According to PET-MAD-S 1.6 (machine-learned potential), TaVGe in P3m1 has an atomic volume of 16.1 Å³ per atom.
Experimentally, Nb (Im-3m) at ambient pressure has a volume of 17.98 Å³/atom (diffraction). According to PET-OMAD-S (machine-learned potential), Nb (at p = 8 GPa) has an atomic volume of 16.7 Å³ per atom.
In the lab, unstrained GaN (P63mc) shows a volume of 11.52 Å³/atom (diffraction). At the SCAN level, wurtzite GaN in P63mc (-1% biaxial strain in the (0001) plane) shows an atomic volume of 11.2 Å³ per atom.
At the PW91 level, HfZr2N3 in I4/mmm shows an atomic volume of 12.1 Å³ per atom.
Measurements on Ti (P63/mmc) find a volume of 17.66 Å³/atom (diffraction). At the PET-MAD-S 1.6 (machine-learned potential) level, omega-Ti shows an atomic volume of 17.1 Å³ per atom.
Experimentally, B (R-3m) has a volume of 7.32 Å³/atom (diffraction). At the GGA-PBEsol level, α-B in R-3m shows an atomic volume of 7.1 Å³ per atom.
At the GGA-PBEsol level, TaTiMo2 in Cmm2 shows an atomic volume of 16.0 Å³ per atom.
At the AM05 level, Ru3Al in Pm-3n shows an atomic volume of 13.7 Å³ per atom.
When unstrained NaInSe2 (R-3m) is measured, the volume is 23.79 Å³/atom (diffraction). According to GGA-PBEsol, NaInSe2 in R-3m (-2.4% equibiaxial strain in (0001)) has an atomic volume of 23.0 Å³ per atom.
According to GGA-PBEsol, Lu2VPO8 in I-4m2 has an atomic volume of 12.1 Å³ per atom.
According to r²SCAN, rock salt SrTe has an atomic volume of 37.6 Å³ per atom.
Measurements on Ag (Fm-3m) find a volume of 17.05 Å³/atom (293 K, diffraction). According to GGA-PBEsol, Ag in Fm-3m has an atomic volume of 16.6 Å³ per atom.
At the PET-OMAD-S (machine-learned potential) level, ordered Sr2.5Ca0.5NBi in I4/mmm shows an atomic volume of 26.8 Å³ per atom.
In experiments on AlAs (F-43m), the volume is 22.67 Å³/atom (diffraction). At the GGA-PBE level, zinc-blende AlAs in F-43m shows an atomic volume of 23.7 Å³ per atom.
According to GGA-PBEsol, rock-salt BaO in Fm-3m (at 1.5 GPa) has an atomic volume of 20.3 Å³ per atom.
At the PET-OMAD-S (machine-learned potential) level, HfNb2N3 in I4/mmm shows an atomic volume of 10.9 Å³ per atom.
At the MACE-MPA-0 (machine-learned potential) level, BaLi5 in P6/mmm shows an atomic volume of 28.7 Å³ per atom.
According to r²SCAN, MgAgBi in F-43m has an atomic volume of 24.7 Å³ per atom.
According to r²SCAN, TiAgAl2 in I-4m2 has an atomic volume of 16.2 Å³ per atom.
At the GGA-PBE level, Cu2RhAg in P3m1 shows an atomic volume of 14.1 Å³ per atom.
According to PET-OMAD-S (machine-learned potential), Hf2CN in P4/mmm has an atomic volume of 11.8 Å³ per atom.
As measured, LuPO4 (I41/amd) at ambient pressure has a volume of 11.40 Å³/atom (diffraction). According to PET-OMAD-S (machine-learned potential), zircon-type LuPO4 in I41/amd (at p = 6 GPa) has an atomic volume of 11.1 Å³ per atom.
In experiments on InP (F-43m) at ambient pressure, the volume is 25.27 Å³/atom (diffraction). At the GGA-PBEsol level, InP (at p = 4 GPa) shows an atomic volume of 24.0 Å³ per atom.
Experimentally, TiGa3 (I4/mmm) has a volume of 15.75 Å³/atom (diffraction). At the optB88-vdW level, D022-TiGa3 shows an atomic volume of 16.2 Å³ per atom.
Measurements on unstrained SiO2 (P3221) find a volume of 12.54 Å³/atom (diffraction). According to PET-OMAD-S (machine-learned potential), β-cristobalite SiO2 in I-42d (+1.5% biaxial strain in the (001) plane) has an atomic volume of 15.6 Å³ per atom.
In experiments on MoP (P-6m2), the volume is 14.35 Å³/atom (diffraction). According to GGA-PBEsol, hexagonal MoP has an atomic volume of 14.1 Å³ per atom.
At the GGA-PBE level, rock-salt HfC in Fm-3m (+1% biaxial strain in the (110) plane) shows an atomic volume of 12.7 Å³ per atom.
According to Tersoff (force field), Ge2Si in I41/amd (+2% biaxial strain in the (001) plane) has an atomic volume of 22.2 Å³ per atom.
At the PET-OMAD-S (machine-learned potential) level, AgCuAl2 in Fm-3m shows an atomic volume of 14.6 Å³ per atom.
At the GGA-PBEsol level, CuAu-type In0.5Ga0.5P shows an atomic volume of 22.7 Å³ per atom.
At the PW91 level, D022 VAl3 shows an atomic volume of 14.8 Å³ per atom.
At the GGA-PBEsol level, Zr2AlN MAX phase shows an atomic volume of 16.1 Å³ per atom.